Calculated properties

Formula & Symmetry & Case & Theory & Remark & Result & lab value \\
\hline
W$_{2}$SSe$_{2}$Te & P3m1 & ordered, space group P3m1, 5% unlike pairs & HSE06 & - & theoretical energy gap 1.06 eV & - \\
NbGaSr$_{2}$O$_{6}$ & P4/mmm & - & SevenNet-l3i5 (machine-learned potential) & without LO-TO splitting & highest optical phonon frequency at Γ 730 cm-1 & - \\
Zn$_{2}$HgCdS$_{4}$ & P3m1 & ordered, space group P3m1, 30% unlike pairs & PBEsol & - & m$_{e}$* 0.10 mₑ & - \\
wurtzite MgO & P6$_{3}$mc & - & LDA & - & reciprocal of the direction-averaged inverse hole effective mass 0.974 mₑ & - \\
calcite-type MnCO3 & - & magnetic moments reversed on every other (0001) plane & PBE & - & density 3.615 g cm⁻³; mean nearest-neighbour (NN) spacing 1.480 Å & MnCO3 (rhodochrosite, R-3c): density 3.6 g/cm³ \\
AlGa$_{2}$N$_{3}$ & P3m1 & +0.8% uniaxial strain parallel to [0001] & LDA & - & ΔE vs. the undeformed cell 0.833 meV atom⁻¹; σ (uniaxial, tension positive) 3.114 GPa & - \\
MgPbSSe & R3m & - & PET-OMAD-S (machine-learned potential) & without LO-TO splitting & highest optical phonon frequency at Γ 332 cm-1 & - \\
NiMo$_{2}$ & Fm$\bar{3}$m & - & MACE-MPA-0 (machine-learned potential) & doubtful: the cell is unstable against strain in DFT & c$_{11}$ 212.8 GPa; c$_{12}$ 206.2 GPa; c$_{44}$ -32.11 GPa & - \\
Ga$_{6}$TeS$_{2}$Se$_{3}$ & P321 & - & PBE+D3(BJ) & - & average volume per atom 24.6 Å³ per atom & - \\
MoCl$_{3}$ & - & nanosheet, under an in-plane biaxial strain of +3.6% & PBE & - & net magnetization 0.00 μ_B/atom & - \\
MnTe & I$\bar{4}$m2 & - & HSE06 & - & maximum site-projected spin moment 4.404 μ_B & MnTe (NiAs type, P63/mmc): ordered moment 5 μB (for Mn) \\
BiSbS$_{3}$ & R3m & +3% uniaxial strain parallel to [1$\bar{1}$00] & PBE+D3(BJ) & - & average volume per atom 24.7 Å³ per atom & - \\
ZrTa & Pm-3m & - & PBE & - & density of states within about 0.2 eV of the Fermi energy 1.852 states/eV per atom; Fermi-surface average of v$_{F}$ 4.404 10⁵ m/s & - \\
SnAuLi$_{2}$ & F$\bar{4}$3m & at the lattice parameters of Li$_{2}$AuGe & PBEsol & - & c$_{44}$ 67.15 GPa; Hill-averaged Poisson ratio 0.373 & - \\
ZnO & - & -2% uniaxial strain parallel to [0001] & PBE & without LO-TO splitting & highest optical phonon frequency at Γ 514 cm-1 & ZnO (P63mc): highest zone-centre phonon 552 cm⁻¹ (the silent B1 mode, at 10 K, by inelastic neutron scattering, on a single crystal) \\
YScLa$_{2}$O$_{6}$ & P4/mmm & - & MACE-MPA-0 (machine-learned potential) & without LO-TO splitting & highest optical phonon frequency at Γ 754 cm-1 & - \\
PbCdSSe & P3m1 & - & PBE & - & ΔH$_{f}$ -0.48 eV per atom & - \\
ordered NiGe$_{0.5}$Si$_{0.5}$ & Pmc2$_{1}$ & - & r2SCAN & - & N(E$_{F}$) 0.266 states/eV per atom & - \\
anatase TiO$_{2}$ & I4$_{1}$/amd & +2% uniaxial strain parallel to [110] & PBEsol & - & a-axis length 3.788 Å; cell length c 9.466 Å; density 3.907 g cm⁻³; mean nearest-neighbour (NN) spacing 1.934 Å; shortest center-to-vertex distance in the O coordination polyhedron 1.934 Å; maximum distance from O to its first-shell neighbors 1.974 Å & unstrained TiO2 (anatase, I41/amd): a = 3.785, c = 9.513 Å (powder, diffraction database), density 3.9 g/cm³ (theoretical density) \\
Co$_{14}$GdTm$_{3}$B$_{6}$ & P6/mmm & - & PBE+U & - & average volume per atom 11.5 Å³ per atom & - \\
Mn$_{2}$FeF$_{10}$ & Pc & - & r2SCAN & - & maximum site-projected spin moment 4.210 μ_B & - \\
2H delafossite InCuO$_{2}$ & - & under biaxial strain of -0.8% in the (11$\bar{2}$0) plane & PET-MAD-S 1.6 (machine-learned potential) & - & average volume per atom 13.5 Å³ per atom & unstrained InCuO2 (R-3m): volume 13.60 Å³/atom (diffraction) \\
hexagonal-diamond Ge & P6$_{3}$/mmc & -2.25% uniaxial strain parallel to [11$\bar{2}$0] & GFN1-xTB (tight binding) & - & average volume per atom 24.1 Å³ per atom & unstrained Ge (Fd-3m): volume 22.63 Å³/atom (diffraction) \\
orthorhombic SiS$_{2}$ & - & [010] axis strained by -2.25%, remaining dimensions unchanged & HSE06 & - & theoretical energy gap 3.70 eV & - \\